crystal	symmetry	case	measured	method	remark	result
WMo2CrN4	P3m1	-1.5% biaxial strain in the (0001) plane, other dimensions held	-	GGA-PBE	doubtful	mean density of states in a window of roughly ±0.2 eV centred on E$_{F}$ 0.470 states/eV per atom; strain energy 12.07 meV per atom; mean in-plane stress (negative in compression) -13.14 GPa
Ge1 I2 P1 Y1	P$\bar{6}$m2	under an applied pressure of 6 GPa	-	r²SCAN+rVV10	-	V/N 32.6 Å^3/atom
LiNO₃	R-3c	-	density 2.38 g/cm³ (298 K), a = 4.692, c = 15.22 Å	DFT-LDA	-	density 2.629 g cm⁻³; mean nearest-neighbour distance 1.409 Å; length of lattice vector a 4.590 Å; unit-cell edge length c 14.32 Å; average distance from the Li site to its 6 nearest neighbors 2.070 Å
H1 Li1 Nb1 O6 Ta1	R3	-	-	GGA-PBEsol	-	calculated VBM–CBM gap 2.95 eV
Cu3 O8 Sn5	P4mm	biaxial ε$_{∥}$ = -0.75%, (001) plane	-	rev-vdW-DF2	-	length of lattice vector a 3.806 Å; unit-cell edge length c 18.11 Å; density 5.774 g cm⁻³; mean nearest-neighbour distance 2.110 Å; shortest O–neighbor distance in the first coordination shell 1.940 Å; d$_{max}$ from O to its first coordination shell 2.253 Å
rutile cobalt difluoride	-	biaxial ε$_{∥}$ = +0.8%, (001) plane	-	GGA-PBEsol	-	lowest ω$_{opt}$(Γ) (< 0 if imaginary) 80.73 cm-1
fluorite magnesium difluoride	Fm$\bar{3}$m	-	MgF2 (P42/mnm): volume 10.73 Å³/atom (diffraction)	SevenNet-0 (machine-learned potential)	-	V/N 10.5 Å^3/atom
Cu4BiAs3S4	Pm	+0.8% biaxial strain in the (001) plane	-	SevenNet-l3i5 (machine-learned potential)	-	V/N 21.1 Å^3/atom
MoP (molybdenum monophosphide)	P$\bar{6}$m2	+1.12% [1$\bar{1}$00]/[11$\bar{2}$0] shear strain	-	PW91	-	mean density of states in a window of roughly ±0.2 eV centred on E$_{F}$ 0.406 states/eV per atom; ⟨v$_{F}$⟩ 6.008 10⁵ m/s
As1 Bi1 S6 Sn1 Tl2	P3	-	-	SevenNet-l3i5 (machine-learned potential)	-	V/N 27.9 Å^3/atom
As1 Ca2 H3 O6	P$\bar{6}$2m	-	-	r²SCAN+D3(BJ)-ATM	-	formation energy per atom -1.80 eV per atom
cubic caesium tin bromide	-	-	-	WC	-	calculated smallest direct gap 0.568 eV
ScNbO$_{4}$ (scandium orthoniobate)	P$\bar{4}$m2	-	-	PW91	doubtful: it includes the strain energy of another functional's geometry	formation energy per atom -3.02 eV per atom
H6 Hg1 Zr1	R$\bar{3}$m	-	-	LAK	-	mean density of states in a window of roughly ±0.2 eV centred on E$_{F}$ 0.212 states/eV per atom
BiTaO$_{4}$ (bismuth orthotantalate)	Cmmm	-	-	GGA-PBE	-	formation energy per atom -2.06 eV per atom
NbSe$_{2}$ (niobium(IV) selenide)	-	two-dimensional crystal	-	optB88-vdW	without LO-TO splitting	ω$_{max}$(Γ) 283 cm-1